1. olivine LiFePO<sub>4</sub>: r2SCAN+U lattice constant a 10.317 angstrom, b lattice parameter 6.009 angstrom, length of lattice vector c 4.688 angstrom; vs experiment: a = 10.343, b = 6.018, c = 4.701 Å (olivine (triphylite), 300 K, Pnma setting, powder XRD, on the paper's own axes)
2. B2 RhAl: r²SCAN lattice constant a 2.982 angstrom; vs experiment: a = 2.986 Å (CsCl type)
3. USi3 in Pm-3m: BEEF-vdW ΔH<sub>f</sub> -0.4 eV/atom; vs experiment: formation enthalpy = -31.6 kcal/mol (298 K)
4. FeSi<sub>2</sub> in Cmce, No. 64: PBE0 ΔH<sub>f</sub> -0.1 eV/atom; vs experiment: formation enthalpy = -18.6 kcal/mol (298 K)